Calculations on monoclinic C2HfTa2V [Pm] with PET-OMAD-S (machine-learned potential) yield an atomic volume of 13.4 Å^3/atom.

Calculations on hexagonal O3Ti [P6_3/mmc] with LDA+U yield an atomic volume of 14.0 Å^3/atom.

Calculations on Al5B2P2N5 [R3m] with r2SCAN yield an atomic volume of 11.1 Å^3/atom.

Calculations on TaVMoRh [F-43m] with HSE06 yield an atomic volume of 14.9 Å^3/atom.

With r2SCAN+SOC, we obtain for MgMoN2 [P63/mmc] (+1% uniaxial strain along [0001]) an atomic volume of 9.7 Å^3/atom. Experimentally, unstrained MgMoN2 (P63/mmc) has a volume of 9.68 Å³/atom (298 K, diffraction).

Calculations on MgNbPt2 [Cmmm] with MS-PBEl yield an atomic volume of 15.7 Å^3/atom.

Calculations on chalcopyrite AuInTe2 with PET-MAD-S 1.6+D3(BJ) (machine-learned potential) yield an atomic volume of 32.7 Å^3/atom.

Calculations on monoclinic Ca3Pt6ScY2 [C2] with BEEF-vdW yield an atomic volume of 22.4 Å^3/atom.

Calculations on trigonal NbVW [P-3m1] with HISS (remark: doubtful: it relaxed to a cell whose proportions differ from the given one's by over 8%) yield an atomic volume of 15.5 Å^3/atom.

Calculations on MnFeNi4 [Pmmm] with MEAM (force field) (remark: doubtful: it relaxed to a cell whose proportions differ from the given one's by over 8%) yield an atomic volume of 11.4 Å^3/atom.

With r2SCAN, we obtain for Sn2In2Te5 [Cm] an atomic volume of 32.6 Å^3/atom.

With PET-MAD-S 1.6 (machine-learned potential), we obtain for tetragonal LiTe2Y [P4/mmm] an atomic volume of 28.8 Å^3/atom.

Calculations on orthorhombic CSi3Sn2 [Imm2] ((100) plane strained biaxially by -1.5%) with HSE03 yield an atomic volume of 20.1 Å^3/atom.

Calculations on monoclinic AuCs2CuSe2 [C2/m] with r2SCAN+D3(BJ)-ATM yield an atomic volume of 37.4 Å^3/atom.

With HSE06, we obtain for monoclinic Ag2Au4In [Cm] an atomic volume of 18.1 Å^3/atom.

With PBEsol+U, we obtain for orthorhombic CdMg2Se3TeZn [Pmm2] an atomic volume of 27.0 Å^3/atom.

Calculations on hexagonal Cu5Mg [P6/mmm] with mBEEF yield an atomic volume of 13.4 Å^3/atom.

Calculations on ZrSnS2Te2 [P3m1] (+0.75% uniaxial strain along [11-20]) with LDA yield an atomic volume of 25.7 Å^3/atom.

With vdW-DF3-opt1, we obtain for rhombohedral GeNTi2 [R-3m] an atomic volume of 12.8 Å^3/atom.

Calculations on H2Pb2SOI2 [Cm] with r2SCAN+rVV10 yield an atomic volume of 24.6 Å^3/atom.

With PBEsol, we obtain for trigonal Au2Ga2LaSr [P-3m1] an atomic volume of 23.7 Å^3/atom.

Calculations on hexagonal Si2W [P6_222] with SevenNet-0 (machine-learned potential) yield an atomic volume of 13.7 Å^3/atom. Experimentally, Si2W (I4/mmm) has a volume of 13.48 Å³/atom (diffraction).

Calculations on Sc2O2Se [P-3m1] with AM05 yield an atomic volume of 14.1 Å^3/atom.

Calculations on orthorhombic ordered Cs0.6Li0.4Cl [Imm2] with MS-PBEl yield an atomic volume of 32.0 Å^3/atom.